Calculated properties

1. SrPbTi<sub>2</sub>O<sub>6</sub> (space group Pmm2), pressure: 12 GPa: DFT (PBE) (remark: doubtful) mean electron effective mass 0.64 m_e
2. Co<sub>3</sub>S<sub>4</sub> (space group Fd-3m): DFT (r2SCAN) (remark: doubtful: it includes the strain energy of another functional's geometry) formation energy -0.5 eV/atom; vs experimental value: formation enthalpy -359 kJ/mol (cubic, 298 K)
3. Sr<sub>2</sub>TiRuO<sub>6</sub> (space group P4/mmm): DFT (PBEsol) (remark: doubtful: it includes the strain energy of another functional's geometry) formation energy -2.6 eV/atom
4. MgAgAs-type ErNiSb, -2.25% biaxial strain parallel to (001): DFT (PBEsol) volume 20 Å³/atom; vs experimental value: unstrained ErNiSb (F-43m): volume 20.55 Å³/atom (diffraction)
5. AgInPBr (space group P2/m): PET-OMAD-S (machine-learned potential) (remark: without LO-TO splitting) highest zone-center phonon frequency 264 cm-1
6. HfWN<sub>2</sub> (space group P-6m2): DFT-LDA volume 11 Å³/atom
7. CdZnCl<sub>4</sub> (space group I-4): DFT (PBEsol) mean electron effective mass 0.45 m_e
8. CoCrCl<sub>6</sub>, freestanding sheet, uniaxial Δa/a<sub>0</sub> = +2%, with a the shortest lattice vector: DFT-LDA net magnetic moment 0.4 μB/atom
9. GeHfO<sub>4</sub> (space group F-43m): SevenNet-l3i5 (machine-learned potential) longitudinal speed of sound in a polycrystal 5.771 km/s, transverse speed of sound in a polycrystal 2.282 km/s, elastic Debye temperature 261.1 K
10. wurtzite InBi: DFT (PBE) volume 40 Å³/atom; vs experimental value: InBi (P4/nmm): volume 29.88 Å³/atom (diffraction)
11. BiSbSe2 (space group P3m1), on the lattice of BiSbTe2: r2SCAN+rVV10 calculated band gap 0.0 eV
12. MnFePtNi5 (space group Pmm2): PET-OMat-S (machine-learned potential) lowest optical phonon at the zone centre (negative if imaginary) 119.5 cm⁻¹
13. KNbS3 (space group R3m): DFT (PBEsol) elastic constant C33 78.38 GPa, elastic constant C44 11.64 GPa, Poisson's ratio (Hill average) 0.349, longitudinal speed of sound in a polycrystal 4.950 km/s, transverse speed of sound in a polycrystal 2.381 km/s, elastic Debye temperature 280.8 K
14. rock-salt ZrN: DFT (PBE) bulk modulus 254 GPa; vs experimental value: bulk modulus 248 GPa
15. L1₂-ordered Pt<sub>3</sub>Ag: DFT (PBEsol) formation energy 0.0 eV/atom
16. BiCuSeO (space group P4/nmm), pressure: 7.5 GPa: DFT (r2SCAN) lowest optical phonon at the zone centre (negative if imaginary) 53.99 cm⁻¹